First-principles data

hybrid DFT (HSE06) run on ordered InP0.5As0.5 (P3m1, No. 156) finished: theoretical bandgap energy = 0.9 eV
r²SCAN+rVV10 run on WMoS4 (P-6m2) finished: theoretical bandgap energy = 1.0 eV [measured: WMoS4 (alloy, P63/mmc): band gap = 1.4 eV (photoluminescence at ambient conditions)]